DFT results

1. ZrMnPd14 (P4/mmm): r²SCAN energy of formation -0.32 eV per atom
2. Tl2GeTe3O12 (R-3m): r²SCAN mean Bader charge (Tl) 0.87 e, mean Bader charge (Ge) 2.63 e, mean Bader charge (Te) 3.51 e, mean Bader charge (O) -1.24 e
3. Zr4VGa3 (I4/mcm): r²SCAN bulk modulus 113 GPa
4. Rh2ZrAl (Fm-3m): r²SCAN unscreened plasma energy of free electrons 4.32 eV, lowest plasmon 15.69 eV, sunlight absorbed by an opaque piece 53 %, daylight through a 10 nm film 42 %, mean interband ε2 from 800 to 2500 nm 18
5. Pd8Sn2Sb (Immm): r²SCAN permittivity at 633 nm (ε1) -7.6, permittivity at 633 nm (ε2) 18
6. Cs3RbMo2S8 (P-3m1): r2SCAN+rVV10 mean electron mass 1.90 electron masses
7. LaAuInGa (F-43m): r²SCAN interband ε2 (0.5 eV) 169, interband ε2 (0.75 eV) 82, interband ε2 (1 eV) 44, interband ε2 (1.25 eV) 31, interband ε2 (1.5 eV) 21, interband ε2 (2 eV) 15
8. NiRu5Ga6 (Immm): r²SCAN wavelength (dip in reflectance) 410 nm, reflectance (dip in reflectance) 39 %
9. Cu4Au3Ga2 (C2/m): r²SCAN volume 14.5 Å³ per atom
10. BaBiO(BO3) (Pnma): r²SCAN mean electron mass 0.79 electron masses
11. CaTaO2N (Pmc21): r²SCAN mean Bader charge (Ca) 1.58 e, mean Bader charge (Ta) 2.83 e, mean Bader charge (O) -1.38 e, mean Bader charge (N) -1.65 e
12. NaSCN·2H2O (C2/c): r2SCAN+rVV10 volume 11.9 Å³ per atom [experimental value: volume 12.47 Å³/atom (diffraction)]
13. Ca6N3Br2Cl (P-3m1): r2SCAN shifted to the HSE06 gap refractive index at long wavelengths 2.07, electronic permittivity 4.31, refractive index at 589 nm 2.16, birefringence at long wavelengths 0.024, birefringence at 589 nm 0.023, Abbe number 17
14. IrPd3Pt4 (I4/mmm): r²SCAN mean Bader basin volume (Ir) 15.1 Å³, mean Bader basin volume (Pd) 13.7 Å³, mean Bader basin volume (Pt) 15.8 Å³
15. Sr3Cu3(PO4)4 (P2_1/c): r2SCAN shifted to the HSE06 gap refractive index at 589 nm (at 13° from a) 1.65, refractive index at 589 nm (along b) 1.71, refractive index at 589 nm (at 17° from c) 1.74
16. ZrIrGa (P-62m): r²SCAN shear modulus 62.2 GPa, Young's modulus 167 GPa, Poisson ratio 0.34, density 11.4 g/cm³, hydrostatic bulk modulus 175 GPa, universal anisotropy index 1.6
17. MgGa5 (Cmmm): r²SCAN (remark: elastically unstable) elastic constant (C44) -3.1 GPa, elastic constant (C55) 10.1 GPa, elastic constant (C66) -6.7 GPa
18. CaScAsO (Pmma): r2SCAN shifted to the HSE06 gap refractive index at 589 nm (along a) 3.31, refractive index at 589 nm (along b) 2.38, refractive index at 589 nm (along c) 2.87
19. ScTa2Ru2 (Cmcm): r²SCAN states at Fermi level with spin-orbit coupling 0.34 per eV per atom, cohesive energy with spin-orbit coupling 6.73 eV/atom
20. Ca2Si (P63/mmc): r²SCAN reflectance (450 nm) 53 %, reflectance (550 nm) 51 %, reflectance (633 nm) 49 %, reflectance (650 nm) 48 %
21. Sr3CaCl4F4 (P4mm): r2SCAN + spin-orbit coupling r2SCAN gap with the coupling 6.26 eV
22. RhSBr (F-43m): r²SCAN energy above hull 2 meV/atom, cohesive energy 3.85 eV/atom, density 5.19 g/cm³
23. Zr5FeSb2 (I4/mcm): r²SCAN sizes of spin moments (with spin-orbit coupling, Fe) 2.77 μB, net spin moment (with spin-orbit coupling) 2.81 μB per formula unit
24. Ba2NpSnS6 (P2_1/c): r2SCAN+rVV10 site moments (Np) 2.89 μB
25. Cs2Zn3O4 (Ibam): HSE06 calculated least direct gap 3.72 eV, calculated band gap with spin-orbit coupling 3.72 eV
26. Ba4InNb3O12 (Im-3m): r²SCAN interband ε2 (0.5 eV) 0.10, interband ε2 (0.75 eV) 1.2, interband ε2 (1 eV) 11, interband ε2 (1.25 eV) 4.0, interband ε2 (1.5 eV) 1.4, interband ε2 (2 eV) 0.07
27. Zr3CoIn (C2/m): r²SCAN field gradient Vzz (Co) 6.40 ×10²¹ V/m², field gradient's asymmetry (Co) 0.35, quadrupole coupling size (Co) 65.0 MHz, highest NQR line (Co) 13.8 MHz, field gradient Vzz (In) -13.9 ×10²¹ V/m², field gradient's asymmetry (In) 0.27
28. Zr6ZnBi (Pm-3): r²SCAN energy of formation -0.18 eV per atom
29. MgHg(SeO4)2 (C2/m): r2SCAN shifted to the HSE06 gap onset of direct absorption at 1 per μm 4.74 eV, calculated onset above band gap 0.98 eV, onset of direct absorption at 10 per μm 5.41 eV, direct absorption at 589 nm 0.00 per μm, efficiency of an ideal solar cell 0.5 μm thick by direct absorption 0.0 %
30. Nb6NiAl2 (P-62m): r²SCAN plasma frequency 2.85 eV, rms Fermi velocity 2.78 ×10⁵ m/s, resistivity times mean free path 18.1 ×10⁻¹⁶ Ω m², lowest plasma frequency 2.02 eV, highest plasma frequency 4.02 eV, resistivity times mean free path along best axis 9.94 ×10⁻¹⁶ Ω m²
31. Rh4Zn3Ga (I4/mmm): r²SCAN states at the Fermi level 0.37 per eV per atom
32. TiNi3Pt4 (I4/mmm): r²SCAN density 15.4 g/cm³